Simulation summary

HfSiO$_{4}$ [Cmmm], +2.4% biaxial strain in (100), no Poisson relaxation by DFT-PBE (remark: without LO-TO splitting) -> highest zone-center phonon 779 cm⁻¹; vs observed: unstrained HfSiO4 (I41/amd): highest zone-centre phonon = 1018 cm⁻¹ (Raman spectroscopy)
SnTi$_{3}$C$_{2}$Ge$_{2}$ [P3m1] by PET-OMAD-S (machine-learned potential) (remark: without LO-TO splitting) -> highest zone-center phonon 712 cm⁻¹